Simulation summary

PW91 predicts that WNbC (space group Pmn21) has an electronic density of states near the Fermi level (within about 0.2 eV) of 0.443 states/eV per atom.
r²SCAN predicts that W2Ti (space group I4/mmm) has a lowest ω_opt(Γ) (< 0 if imaginary) of 145.5 cm-1.
PET-OMAD-S (machine-learned potential) gives α-AlH3 (P = 5 GPa) a volume of 7.2 Å3/atom. In the lab, AlH3 (Pnnm) at ambient pressure shows a volume of 9.52 Å³/atom (293 K, diffraction).
rSCAN gives TiSiC2 (space group P-4m2) (-1% biaxial strain parallel to (110)) a volume of 11.6 Å3/atom.
GGA-PBEsol gives lithium niobite (NbLiO2) (P = 4 GPa) (remark: doubtful) a κL along the c axis at room temperature of 7.195 W m⁻¹ K⁻¹ and an orientation-averaged phonon thermal conductivity at room temperature for isotopically pure material of 29.89 W m⁻¹ K⁻¹.
rigid-ion Morse (force field) predicts that ZrO2 (space group P42/nmc) (+1% uniaxial strain along [110]) (remark: doubtful) has a strain energy of 2.153 meV per atom and a σ (uniaxial, tension positive) of 6.249 GPa.
MACE-MPA-0 (machine-learned potential) gives NbVHfN3 (space group I4mm) (remark: not the ground state) a compression modulus of 290 GPa.
r²SCAN gives NiRuSi2 (space group P4/mmm) a ρ_calc of 7.668 g/cm³, an average nearest-neighbor distance of 2.454 Å, a unit-cell edge length a of 2.908 Å, a lattice constant c of 5.529 Å and an average Ni-site bond length (8 nearest neighbors) of 2.429 Å.
PET-OMat-S (machine-learned potential) gives Li2CN2 (space group I4/mmm) (P = 9 GPa) a volume of 10.3 Å3/atom. When Li2CN2 (I4/mmm) at ambient pressure is measured, the volume is 11.78 Å³/atom (diffraction).
r²SCAN predicts that ordered CdSe0.5Te0.5 (space group R3m) has a volume of 32.1 Å3/atom.
revPBE gives NaCl-type BaTe (-2% biaxial strain parallel to (001)) a direction-averaged hole mass mh (harmonic mean) of 0.278 m₀.
GGA-PBEsol gives CdCsH3 (space group Pm-3m) a volume of 15.2 Å3/atom.
rSCAN gives rock-salt KBr (space group Fm-3m) a computed electronic band gap of 5.04 eV. Experiment gives it a band gap of 7.4 eV.
r²SCAN predicts that Pb3Se2Te (space group P-3m1) has a computed electronic band gap of 0.81 eV.
r²SCAN predicts that B2 AlRh has a volume of 13.2 Å3/atom.
GGA-PBEsol gives NiHfSi (space group F-43m) (P = 4 GPa) a volume of 15.2 Å3/atom.
r²SCAN predicts that NaNCO (space group R3m) (at 5 GPa) has a direction-averaged hole mass mh (harmonic mean) of 1.963 m₀.
r²SCAN predicts that D022 Al3Hf has a volume of 17.0 Å3/atom.
GGA-PBE gives ordered Mg0.5Zn0.5Se (space group R-3m) (remark: doubtful) a direction-averaged hole mass mh (harmonic mean) of 0.553 m₀.
PET-MAD-S 1.6 (machine-learned potential) gives IrAl2Nb (space group P4/mmm) a volume of 15.1 Å3/atom.
r²SCAN predicts that YSe (space group Fm-3m) (on the lattice of YS) has an electronic density of states near the Fermi level (within about 0.2 eV) of 0.417 states/eV per atom, an average electron speed at the Fermi level of 9.811 10⁵ m/s, a ħω_p (directional average) of 7.184 eV and an orientation-averaged ρλ product of 9.698 10⁻¹⁶ Ω m².
PET-OMat-S+D3(BJ) (machine-learned potential) gives rock-salt BaS (space group Fm-3m) an average lattice thermal conductivity at room temperature of 7.311 W m⁻¹ K⁻¹ and an orientation-averaged phonon thermal conductivity at room temperature for isotopically pure material of 7.358 W m⁻¹ K⁻¹.
GGA-PBE gives Rb (space group Im-3m) an electronic density of states near the Fermi level (within about 0.2 eV) of 0.755 states/eV per atom, an average electron speed at the Fermi level of 8.191 10⁵ m/s, a ħω_p (directional average) of 4.351 eV and an orientation-averaged ρλ product of 22.19 10⁻¹⁶ Ω m². In the lab, it shows a plasma energy of 3.65 eV (from optical plasma edge, core polarisation neglected).
r²SCAN predicts that GaAl2N3 (space group I-4m2) has a volume of 10.7 Å3/atom.